First-principles data

r²SCAN predicts that Rb2NpO4 (space group I4/mmm) has a largest atomic moment of 0.94 μB, a magnetisation of 0.00 T and a lead of parallel spins over the best other order of -13 meV per magnetic atom.
r²SCAN+U+rVV10 gives LiFe2Br6 (space group Pnnm) a largest atomic moment of 3.99 μB, a magnetisation of 0.05 T and a lead of parallel spins over the best other order of -52 meV per magnetic atom.
r²SCAN+U+rVV10 gives Cs7Fe2Cl11 (space group C2/m) a largest atomic moment of 3.60 μB, a magnetisation of 0.00 T and a lead of parallel spins over the best other order of -1 meV per magnetic atom.
r²SCAN+rVV10 gives CsS₂V (space group P1̄, #2) a largest atomic moment of 1.27 μB, a magnetisation of 0.00 T and a lead of parallel spins over the best other order of -34 meV per magnetic atom.
r²SCAN+U gives FeGaO₆Te (space group Cmmm, #65) a largest atomic moment of 4.02 μB, a magnetisation of 0.00 T and a lead of parallel spins over the best other order of -27 meV per magnetic atom.
GGA-PBE gives GePrSc (space group I4/mmm, #139) (remark: 4f moments left out) a largest atomic moment of 0.20 μB, a magnetisation of 0.12 T, a size of the spin polarisation at Fermi level of 21 % and a lead of parallel spins over the best other order of 11 meV per magnetic atom. Measurements on it find a saturation moment per atom of 0.7833 μB (polycrystal, 2 K, magnetization).
GGA-PBE gives Cl₅CsMnPd (space group Imma, #74) a largest atomic moment of 4.26 μB, a magnetisation of 0.00 T and a lead of parallel spins over the best other order of -44 meV per magnetic atom.
r²SCAN+rVV10 gives ordered CoBr₁.₅Cl₀.₅ (space group P3m1, #156) a largest atomic moment of 2.57 μB, a magnetisation of 0.00 T and a lead of parallel spins over the best other order of -7 meV per magnetic atom.
r²SCAN predicts that Fe₃Na₈S₈ (space group C2, #5) has a largest atomic moment of 3.45 μB and a magnetisation of 0.11 T.
r²SCAN gives O₈Re₃W (space group P2, #3) a largest atomic moment of 0.35 μB, a magnetisation of 0.07 T and a size of the spin polarisation at Fermi level of 4 %.
r²SCAN predicts that Os2Zn2In (space group I4/mmm) has a largest atomic moment of 0.37 μB, a magnetisation of 0.00 T, a size of the spin polarisation at Fermi level of 0.0 % and a lead of parallel spins over the best other order of 0.0 meV per magnetic atom.
r²SCAN+rVV10 predicts that Na4CrO2F3 (space group P21/m) has a largest atomic moment of 2.39 μB, a magnetisation of 0.00 T and a lead of parallel spins over the best other order of -12 meV per magnetic atom.
r²SCAN gives H₄Li₂V (space group Pbam, #55) a largest atomic moment of 1.65 μB, a magnetisation of 0.00 T and a lead of parallel spins over the best other order of -333 meV per magnetic atom.
r²SCAN+U predicts that Na2CoCl4 (space group Fd-3m) has a largest atomic moment of 2.62 μB, a magnetisation of 0.00 T and a lead of parallel spins over the best other order of -1 meV per magnetic atom.
HSE gives MnP-type ruthenium monophosphide a largest atomic moment of 0.29 μB, a magnetisation of 0.00 T and a lead of parallel spins over the best other order of -21 meV per magnetic atom.
r²SCAN gives Co₆H (space group C2/m, #12) a largest atomic moment of 1.98 μB, a magnetisation of 1.88 T, a size of the spin polarisation at Fermi level of 62 % and a lead of parallel spins over the best other order of 43.5 meV per magnetic atom.
r²SCAN+U predicts that Co₂F₇K (space group I4/mmm, #139) has a largest atomic moment of 2.94 μB, a magnetisation of 0.00 T and a lead of parallel spins over the best other order of -113 meV per magnetic atom.
r²SCAN gives Co₂H₁₀Ti₃ (space group I4/mmm, #139) a largest atomic moment of 1.15 μB, a magnetisation of 0.00 T, a size of the spin polarisation at Fermi level of 0.0 % and a lead of parallel spins over the best other order of -31 meV per magnetic atom.
r²SCAN predicts that CuMn₃Zr₂ (space group R3̄m, #166) has a largest atomic moment of 3.42 μB, a magnetisation of 0.89 T, a size of the spin polarisation at Fermi level of 20 % and a lead of parallel spins over the best other order of 22 meV per magnetic atom.
r²SCAN predicts that Cu4NiO5 (space group C2/m) has a largest atomic moment of 1.52 μB, a magnetisation of 0.00 T and a lead of parallel spins over the best other order of -124 meV per magnetic atom.
r²SCAN+U gives CrMnO₆Ti₂ (space group P1, #1) a largest atomic moment of 4.10 μB, a magnetisation of 0.11 T and a lead of parallel spins over the best other order of -36.3 meV per magnetic atom.
r²SCAN+U gives F₇IrNi (space group Imma, #74) a largest atomic moment of 1.71 μB, a magnetisation of 0.00 T and a lead of parallel spins over the best other order of -12 meV per magnetic atom.
r²SCAN predicts that C₄FeMgN₄ (space group Cmmm, #65) has a largest atomic moment of 1.47 μB, a magnetisation of 0.00 T and a lead of parallel spins over the best other order of -49.8 meV per magnetic atom.
r²SCAN predicts that AgAlF₅ (space group C2/c, #15) has a largest atomic moment of 0.61 μB, a magnetisation of 0.00 T and a lead of parallel spins over the best other order of -5 meV per magnetic atom.